DFT results

Q: What does r²SCAN give for Zr2RuN2 (I4/mmm)?
A: The volume per atom is 13 Å³/atom.

Task: estimate the r²SCAN result for NbO₂F (Cc).
Answer: volume per atom 15 Å³/atom

Q: What does r²SCAN give for NbC (P63/mmc)?
A: The volume per atom is 12 Å³/atom.
As measured, NbC (Fm-3m) has a volume of 11.16 Å³/atom (diffraction).

Q: What does r²SCAN+rVV10 give for Sr₂Sb (I4/mmm)?
A: The volume per atom is 37 Å³/atom.
Measurements on Sr2Sb (I4/mmm) find a volume of 36.29 Å³/atom (diffraction).

Task: estimate the r²SCAN result for CaNi₂ (P6/mmm).
Answer: volume per atom 18 Å³/atom

Task: estimate the r²SCAN+rVV10 result for PoSe₂ (R3̄m).
Answer: volume per atom 30 Å³/atom

Task: estimate the r²SCAN+rVV10 result for BaMg₂Bi₂ (P3̄m1).
Answer: volume per atom 34 Å³/atom
As measured, it has a volume of 33.63 Å³/atom (diffraction).

Task: estimate the r²SCAN result for K2Ta2WO9 (Cm).
Answer: volume per atom 13 Å³/atom

Q: What does r²SCAN+rVV10 give for rock-salt SrO (Fm-3m)?
A: The volume per atom is 17 Å³/atom.
In experiments on it, the volume is 17.19 Å³/atom (298 K, diffraction).

Q: What does r²SCAN give for NaAgSe (P4/nmm)?
A: The volume per atom is 22 Å³/atom.

Task: estimate the r²SCAN+rVV10 result for Cs₃CuTeS₉ (Cmce).
Answer: volume per atom 29 Å³/atom
In experiments on it, the volume is 29.61 Å³/atom (diffraction).

Q: What does r²SCAN+rVV10 give for CaCuGa (Pnma)?
A: The volume per atom is 19 Å³/atom.